Simulation summary

According to PBEsol0, PbFe₂I₆ [#12] has a magnetic moment of 0.89 μ_B/atom. According to PBEsol, VSe [P63/mmc] (remark: not the ground state) has a N(E) within ~0.2 eV of EF of 0.964 states/eV per atom, an average electron speed at the Fermi level of 2.248 10⁵ m/s, a spin polarization P close to the Fermi level of 43.17 % and a largest local spin magnetic moment μ_spin of 1.816 μ_B. According to HSE06, LaMoN3 [Ama2] (on the lattice of YMoN3) has an average distance from each atom to its closest neighbor of 1.930 Å and an average of the 6 shortest interatomic distances from the La site of 2.422 Å. According to Stillinger-Weber (force field), 8H-ZnS (at 3 GPa) has a V/N of 19.1 Å³ per atom. In experiments on ZnS (8-layer polytype, P63mc) at ambient pressure, the volume is 19.71 Å³/atom (diffraction). According to PBEsol, TiV₃C₄ [#25] has a N(E) within ~0.2 eV of EF of 0.603 states/eV per atom. At the HSEsol+SOC level, SrNiSnN [#129] shows a theoretical energy gap of 0.00 eV. According to PBEsol, GeSi₂C₃ [#8] (+1% biaxial strain in the (001) plane) has a cell parameter a of 10.54 Å, a cell length b of 3.161 Å, a c-axis lattice parameter of 4.560 Å, a volumetric mass density of 3.994 g/cc, an average distance from each atom to its closest neighbor of 1.771 Å and a shortest Si–X distance (X in the first shell) of 1.923 Å. At the HSE06 level, Ba2CdB2O6 [C2/m] shows a theoretical energy gap of 4.99 eV. According to HSE06, VGe₂ [#139] (+1.8% shear strain between [001] and [110]) has a theoretical energy gap of 0.00 eV. At the r2SCAN level, TaMnCoAl [#216] (remark: without LO-TO splitting) shows a highest Γ-point phonon frequency of 343 1/cm. According to r2SCAN+D4, Al₂S₂Te [#109] has a V/N of 25.2 Å³ per atom. According to HSE06, In2C3N6 [C2/m] (-3% uniaxial strain along [100]) has a cell parameter a of 13.08 Å, a cell length b of 3.754 Å, a c-axis lattice parameter of 5.211 Å, a volumetric mass density of 4.539 g/cc, an average distance from each atom to its closest neighbor of 1.382 Å and a shortest C–X distance (X in the first shell) of 1.175 Å. According to OFR2, 3R-AgAlO₂ has a V/N of 11.0 Å³ per atom. Experimentally, AgAlO2 (P63/mmc) has a volume of 11.09 Å³/atom (diffraction). According to r2SCAN+rVV10, Co3Si2 [R-3m] has a magnetic moment of 0.32 μ_B/atom. According to r2SCAN, CaMg₂CdO₄ [#65] (-1.5% biaxial strain in the (001) plane) has a distance from Mg to its farthest first-shell neighbor of 2.263 Å and an out-of-plane strain ε⊥ for the (001) orientation of 1.019 %. At the PBEsol level, K₂CaTiS₄ [#10] shows a theoretical energy gap of 0.38 eV.